Calculations on B4P2AsSb in R3m (pressure: 6 GPa) with PBEsol yield an a-axis lattice constant of 3.327 angstrom, a unit cell dimension c of 32.73 angstrom, a crystallographic density D_x of 4.793 g/cm^3, a mean nearest-neighbor separation of 1.984 angstrom, a minimum first-shell coordination distance d_min of Sb of 2.120 angstrom and a distance from antimony to the furthest atom in its first coordination sphere of 2.229 angstrom.
Calculations on AuTlBr4 in C2/m ((010) biaxial strain, ε = -0.75%) with r2SCAN+rVV10 yield an a-axis lattice constant of 7.667 angstrom, a lattice parameter b of 12.91 angstrom, a unit cell dimension c of 4.125 angstrom, a crystallographic density D_x of 6.225 g/cm^3, a mean nearest-neighbor separation of 2.604 angstrom and a minimum first-shell coordination distance d_min of Au of 2.451 angstrom.
With r²SCAN, we obtain for CaAg2Si2 in I4/mmm an a-axis lattice constant of 4.252 angstrom, a unit cell dimension c of 10.54 angstrom, a crystallographic density D_x of 5.439 g/cm^3 and a mean nearest-neighbor separation of 2.594 angstrom.
With r²SCAN, we obtain for Ti5Ga in Cmmm (+1% uniaxial strain along [001]) an a-axis lattice constant of 4.019 angstrom, a lattice parameter b of 12.24 angstrom, a unit cell dimension c of 4.046 angstrom, a crystallographic density D_x of 5.155 g/cm^3, a mean nearest-neighbor separation of 2.848 angstrom and a minimum first-shell coordination distance d_min of Ti of 2.845 angstrom.
In the lab, unstrained BiFeO3 (R3c) shows a density of 8.4 g/cm³. In the lab, unstrained BiFeO3 (rhombohedral R3c perovskite) shows a = 5.58, c = 13.9 Å (298 K, hexagonal axes). Calculations on rhombohedral BiFeO3 in R3c (-1% biaxial strain in the (0001) plane) with HSE06 yield an a-axis lattice constant of 5.522 angstrom, a unit cell dimension c of 14.05 angstrom, a crystallographic density D_x of 8.402 g/cm^3, a mean nearest-neighbor separation of 1.999 angstrom, a distance from oxygen to the furthest atom in its first coordination sphere of 2.516 angstrom and an ε_zz (z normal to the (0001) plane) of 0.489 %.
In experiments on Ba5P4 (Cmce), a = 16.521, b = 8.342, c = 8.422 Å (on the paper's own axes). Calculations on Ba5P4 in Cmce ((001) biaxial strain, ε = +3%) with r²SCAN yield an a-axis lattice constant of 17.13 angstrom, a lattice parameter b of 8.648 angstrom, a unit cell dimension c of 8.338 angstrom, a crystallographic density D_x of 4.360 g/cm^3, a mean nearest-neighbor separation of 3.066 angstrom and a minimum first-shell coordination distance d_min of Ba of 3.275 angstrom.
Calculations on Rb2TlInBr4 in P2/m with r²SCAN yield an a-axis lattice constant of 8.310 angstrom, a lattice parameter b of 4.814 angstrom, a unit cell dimension c of 8.335 angstrom, a crystallographic density D_x of 4.279 g/cm^3, a mean nearest-neighbor separation of 3.380 angstrom and a conventional-cell β of 109.5 deg.
With r²SCAN, we obtain for Na2MgZrSe4 in P2/m (-0.5% biaxial strain in the (010) plane) an a-axis lattice constant of 6.786 angstrom, a lattice parameter b of 3.946 angstrom, a unit cell dimension c of 7.199 angstrom, a crystallographic density D_x of 4.330 g/cm^3, a mean nearest-neighbor separation of 2.765 angstrom and a minimum first-shell coordination distance d_min of Se of 2.681 angstrom.
Calculations on YSc5AlN7 in R3m with r²SCAN yield an a-axis lattice constant of 3.184 angstrom, a unit cell dimension c of 54.47 angstrom, a crystallographic density D_x of 4.570 g/cm^3, a mean nearest-neighbor separation of 2.236 angstrom, a minimum first-shell coordination distance d_min of Al of 2.153 angstrom and a distance from aluminum to the furthest atom in its first coordination sphere of 2.154 angstrom.
With PBEsol, we obtain for Ru2IrCuAl2 in F222 an a-axis lattice constant of 4.865 angstrom, a lattice parameter b of 7.362 angstrom, a unit cell dimension c of 9.411 angstrom, a crystallographic density D_x of 10.09 g/cm^3 and a mean nearest-neighbor separation of 2.420 angstrom.
Calculations on IrCoZnGa in F-43m with r²SCAN yield an a-axis lattice constant of 5.875 angstrom, a crystallographic density D_x of 12.65 g/cm^3 and a mean nearest-neighbor separation of 2.544 angstrom.
When CaPtO3 (Cmcm) is measured, a = 3.126, b = 9.92, c = 7.351 Å (diffraction, on the paper's own axes). Calculations on post-perovskite CaPtO3 with r²SCAN yield an a-axis lattice constant of 3.151 angstrom, a lattice parameter b of 9.911 angstrom, a unit cell dimension c of 7.373 angstrom, a crystallographic density D_x of 8.169 g/cm^3 and a mean nearest-neighbor separation of 2.087 angstrom.
Calculations on LiO2 in Immm with r²SCAN yield an a-axis lattice constant of 3.803 angstrom, a lattice parameter b of 4.905 angstrom, a unit cell dimension c of 5.808 angstrom, a crystallographic density D_x of 2.387 g/cm^3 and a mean nearest-neighbor separation of 1.597 angstrom.
With r²SCAN, we obtain for In4NSbPAs in Cm (uniaxial [010] strain of +1.5%) an a-axis lattice constant of 13.71 angstrom, a lattice parameter b of 4.213 angstrom, a unit cell dimension c of 7.200 angstrom, a crystallographic density D_x of 5.706 g/cm^3, a mean nearest-neighbor separation of 2.427 angstrom and a minimum first-shell coordination distance d_min of P of 2.558 angstrom.
In the lab, Cu2GeS3 (Cc) shows a = 5.3 Å (on the paper's own axes). In the lab, unstrained Cu2GeS3 (Cc) shows a density of 4.36 g/cm³. Calculations on monoclinic Cu2GeS3 in Cc (-0.75% biaxial strain in the (001) plane) with r²SCAN yield an a-axis lattice constant of 6.375 angstrom, a lattice parameter b of 11.13 angstrom, a unit cell dimension c of 6.468 angstrom, a crystallographic density D_x of 4.526 g/cm^3, a mean nearest-neighbor separation of 2.239 angstrom and a minimum first-shell coordination distance d_min of Ge of 2.205 angstrom.
In the lab, SnS (Pnma) shows a = 11.4, b = 4.091, c = 4.21 Å (diffraction, on the paper's own axes). In the lab, unstrained SnS (Pnma) shows a density of 5.08 g/cm³ (288 to 298 K). With PBEsol, we obtain for SnS in Pnma (uniaxial [001] strain of -1.2%) an a-axis lattice constant of 11.16 angstrom, a lattice parameter b of 4.003 angstrom, a unit cell dimension c of 4.171 angstrom, a crystallographic density D_x of 5.374 g/cm^3, a mean nearest-neighbor separation of 2.621 angstrom and a minimum first-shell coordination distance d_min of S of 2.621 angstrom.
Calculations on TaNi2Si2 in I4/mmm (pressure: 10 GPa) with r²SCAN yield an a-axis lattice constant of 3.521 angstrom, a unit cell dimension c of 9.787 angstrom, a crystallographic density D_x of 9.705 g/cm^3, a mean nearest-neighbor separation of 2.307 angstrom and a mean Ta-site bond distance (CN = 16) of 2.873 angstrom.
Measurements on ZnTiO3 (R3c) find a = 5.095, c = 13.718 Å (powder X-ray diffraction). Measurements on ZnTiO3 (R-3) find a density of 5.16 g/cm³. Calculations on LiNbO3-type ZnTiO3 in R3c with r²SCAN yield an a-axis lattice constant of 5.083 angstrom, a unit cell dimension c of 13.75 angstrom, a crystallographic density D_x of 5.222 g/cm^3, a mean nearest-neighbor separation of 1.889 angstrom, a minimum first-shell coordination distance d_min of O of 1.858 angstrom and a distance from oxygen to the furthest atom in its first coordination sphere of 2.238 angstrom.
With r²SCAN, we obtain for MoIrZn in P4mm an a-axis lattice constant of 2.792 angstrom, a unit cell dimension c of 11.08 angstrom, a crystallographic density D_x of 13.59 g/cm^3 and a mean nearest-neighbor separation of 2.672 angstrom.
With r²SCAN, we obtain for ordered MgSe0.4Te0.6 in I-4m2 an a-axis lattice constant of 4.444 angstrom, a unit cell dimension c of 30.98 angstrom, a crystallographic density D_x of 3.596 g/cm^3, a mean nearest-neighbor separation of 2.693 angstrom, a minimum first-shell coordination distance d_min of Se of 2.605 angstrom and a distance from selenium to the furthest atom in its first coordination sphere of 2.613 angstrom.
With r²SCAN, we obtain for RhCu2 in P-3m1 an a-axis lattice constant of 2.619 angstrom, a unit cell dimension c of 6.270 angstrom, a crystallographic density D_x of 10.26 g/cm^3 and a mean nearest-neighbor separation of 2.542 angstrom.
With r²SCAN, we obtain for InAl3P4 in P-4m2 (at 2 GPa) an a-axis lattice constant of 3.912 angstrom, a unit cell dimension c of 11.08 angstrom, a crystallographic density D_x of 3.130 g/cm^3, a mean nearest-neighbor separation of 2.377 angstrom, a minimum first-shell coordination distance d_min of In of 2.505 angstrom and a distance from indium to the furthest atom in its first coordination sphere of 2.505 angstrom.
Calculations on Ta6O in C2/m (+1.2% biaxial strain in the (001) plane) with r²SCAN yield an a-axis lattice constant of 4.936 angstrom, a lattice parameter b of 9.758 angstrom, a unit cell dimension c of 4.811 angstrom, a crystallographic density D_x of 15.87 g/cm^3, a mean nearest-neighbor separation of 2.180 angstrom and a minimum first-shell coordination distance d_min of Ta of 2.057 angstrom.
With HSE06+D3, we obtain for AsSeCl in P3m1 ((0001) biaxial strain, ε = +1.5%) an a-axis lattice constant of 3.751 angstrom, a unit cell dimension c of 6.100 angstrom, a crystallographic density D_x of 4.230 g/cm^3, a mean nearest-neighbor separation of 2.625 angstrom, a minimum first-shell coordination distance d_min of Se of 2.586 angstrom and a distance from selenium to the furthest atom in its first coordination sphere of 2.586 angstrom.